First-principles data

Task: estimate the GW (G0W0@PBEsol) result for InAlPAs (Pmm2).
Answer: calculated electronic band gap 1.66 eV

Task: estimate the GLLB-SC result for tetragonal BaTiO₃.
Answer: calculated electronic band gap 3.85 eV
In the lab, it shows a band gap of 3.3 eV (perovskite, approximate).

Q: What does PBE0@PBE give for In₅AlN₆ (#8) (uniaxial strain ∥ [100]: +1.5%) (remark: doubtful: the smearing may have much effect on the result)?
A: The calculated electronic band gap is 1.60 eV.

Q: What does GGA-PBE give for Co₅Cu (#187)?
A: The calculated electronic band gap is 0.00 eV.

Q: What does PBE0 give for AlBN2 (Pmm2)?
A: The calculated electronic band gap is 4.71 eV.

Q: What does HSE06@PBE give for perovskite CsCdF₃?
A: The calculated electronic band gap is 5.23 eV.

Q: What does rSCAN give for PbBiSbTe₄ (#119)?
A: The calculated electronic band gap is 0.00 eV.

Task: estimate the HSE result for HfGeSiO₆ (#3).
Answer: calculated electronic band gap 6.25 eV

Q: What does revPBE give for GeFe2O4 (Fd-3m) (at 6 GPa)?
A: The calculated electronic band gap is 0.00 eV.
As measured, GeFe2O4 (spinel, Fd-3m) at ambient pressure has an optical gap of 2.3 eV (single crystal, approximate, optical absorption edge).

Q: What does WC give for Hf4ZrO10 (C2/m)?
A: The calculated electronic band gap is 3.55 eV.

Q: What does GGA-PBE give for Hg2AsI (R3m)?
A: The calculated electronic band gap is 0.00 eV.

Q: What does GGA-PBEsol give for a two-dimensional (2D) nanosheet of In₂Te₃ (using the Sb₂Te₃ cell parameters)?
A: The calculated electronic band gap is 0.71 eV.

Task: estimate the PBE0@PBE result for AsGa3N4 (P3m1) (on the lattice of InGa3N4).
Answer: calculated electronic band gap 1.40 eV

Task: estimate the GGA-PBE result for a two-dimensional (2D) nanosheet of Sb₂Se₂Te.
Answer: calculated electronic band gap 0.70 eV

Task: estimate the GW (G0W0@PBE) result for Cu2ScGaO4 (P-3m1) (at 3 GPa).
Answer: calculated electronic band gap 2.30 eV

Task: estimate the HSE result for MgCdSn2O6 (R3).
Answer: calculated electronic band gap 3.22 eV

Q: What does GGA-PBEsol give for Ga₂Te₅ (#87)?
A: The calculated electronic band gap is 0.73 eV.
When Ga2Te5 (I4/m) is measured, the smallest direct gap is 1.36 eV (film, optical absorption corrected for scattering).

Q: What does GGA-PBE give for Ge₃Si₃N₈ (#5) (uniaxial strain ∥ [100]: +1.2%)?
A: The calculated electronic band gap is 2.70 eV.

Q: What does HSEsol give for CuAu-ordered AlGaAs₂?
A: The calculated electronic band gap is 1.62 eV.

Task: estimate the GGA-PBEsol result for Co₂Cu (#164) ((0001) biaxial strain, ε = -1.5%).
Answer: calculated electronic band gap 0.00 eV

Task: estimate the LAK result for simple cubic Bi (#221).
Answer: calculated electronic band gap 0.00 eV
In the lab, Bi (phase not stated) shows a band gap of 0.8 eV (monolayer, planar honeycomb bonded to SiC(0001), topologically nontrivial gap).

Q: What does GGA-PBE give for LuAlO₃ (#161)?
A: The calculated electronic band gap is 5.18 eV.

Task: estimate the HSE result for a two-dimensional (2D) nanosheet of W₂Se₃S.
Answer: calculated electronic band gap 2.14 eV

Q: What does DFT-LDA give for ZrPtGe (#216)?
A: The calculated electronic band gap is 1.19 eV.

Q: What does revPBE give for Ba₂NbTiO₆ (#123)?
A: The calculated electronic band gap is 0.00 eV.

Task: estimate the GW (G0W0@PBEsol) result for ZrTiO4 (I-4m2) (+2% biaxial strain in the (001) plane, other dimensions held).
Answer: calculated electronic band gap 3.81 eV
Experimentally, unstrained ZrTiO4 (alloy, Pbcn) has a band gap of 3.65 eV (diffuse reflectance at room temperature).

Task: estimate the HSE06@PBE result for InNbO4 (Cmmm).
Answer: calculated electronic band gap 4.05 eV

Task: estimate the PW91 result for LaYO₃ (#156).
Answer: calculated electronic band gap 4.09 eV

Q: What does HSEsol give for Hg₃Bi₂ (#224)?
A: The calculated electronic band gap is 0.00 eV.

Task: estimate the GGA-PBE result for Ge5SiN8 (Pm) (+2.25% uniaxial strain along [010], other dimensions held).
Answer: calculated electronic band gap 2.01 eV

Task: estimate the HSE result for K₂PdC₂ (#164) (uniaxial strain ∥ [0001]: +2.4%).
Answer: calculated electronic band gap 2.42 eV
When K2PdC2 (P-3m1) is measured, the optical gap is 2.55 eV (at the absorption edge's inflection point, at an unstated temperature, by diffuse reflectance, on a powder).

Q: What does GW (G0W0@LDA) give for 1T-SnSe₂ ((0001) biaxial strain, ε∥ = -1.5%, ε⊥ = 0)?
A: The calculated electronic band gap is 0.72 eV.
Experiment gives unstrained SnSe2 (CdI2 type (C6), P-3m1) a band gap of 1.0 eV (indirect).